Calculated properties

PBEsol run on Na4MgAu [I422], +3% isotropic strain within the (110) plane finished: theoretical E_gap = 0.00 eV
PBE run on ZnCd [Pm-3m], at 1 GPa finished: theoretical E_gap = 0.00 eV
HSEsol run on Sc3InN4 [C2/m] finished: theoretical E_gap = 1.99 eV
PBE run on Cd2Hg2S3Se [P3m1], +1% isotropic strain within the (10-10) plane finished: theoretical E_gap = 0.00 eV
HSE06 run on AlI3, sheet, +3% biaxial strain in its plane finished: theoretical E_gap = 3.49 eV
revPBE run on Hg3STe2 [P-3m1] finished: theoretical E_gap = 0.00 eV
PBE0 run on FeSi-type ruthenium monosilicide (remark: doubtful: the step to a band edge, which was taken from another method's bands, may not hold here) finished: theoretical E_gap = 1.39 eV [expt.: band gap 0.31 eV (activated resistivity)]
PBE run on CdZnSi [P-6m2] finished: theoretical E_gap = 0.00 eV